Simulation summary

CuAg3Au3Ga2 (P-62m) by r²SCAN -> shear modulus 31 GPa, Young's modulus (Y) 86 GPa
Ag2HgSnTeS3 (Cm) by r2SCAN+rVV10 -> shear modulus 13 GPa, Young's modulus (Y) 35 GPa
Mo3Sb2O12 (Pbcn, orthorhombic) by r²SCAN -> shear modulus 9 GPa, Young's modulus (Y) 24 GPa
YNi11Si (C2/m, monoclinic) by r²SCAN -> shear modulus 81 GPa, Young's modulus (Y) 211 GPa
TlCo3S5 (C2/m, monoclinic) by r2SCAN+rVV10 -> shear modulus 41 GPa, Young's modulus (Y) 105 GPa
La2PdPb6 (Fm-3m, cubic) by r²SCAN -> shear modulus 3 GPa, Young's modulus (Y) 9 GPa
Li5Ta6Se12 (P-31m) by r²SCAN -> shear modulus 44 GPa, Young's modulus (Y) 107 GPa
ordered Hf0.25Ti0.75N (Pm-3m, cubic) by r²SCAN -> shear modulus 190 GPa, Young's modulus (Y) 468 GPa
CuInSe2 (Pbam, orthorhombic) by r2SCAN+rVV10 -> shear modulus 20 GPa, Young's modulus (Y) 53 GPa [measured: CuInSe2 (I-42d): shear modulus 21.81 GPa (polycrystal, 295 K, from pulse-echo speeds of sound); CuInSe2 (chalcopyrite, I-42d): Young's modulus 68.8 GPa (ultrasound)]
CsSr3Nb8O16 (Pm, monoclinic) by r²SCAN -> shear modulus 62 GPa, Young's modulus (Y) 164 GPa
Pt2Ag (P-3m1, trigonal) by r2SCAN+D4 -> shear modulus 63 GPa, Young's modulus (Y) 171 GPa
Be2TiO4 (R-3, rhombohedral) by r²SCAN -> shear modulus 62 GPa, Young's modulus (Y) 164 GPa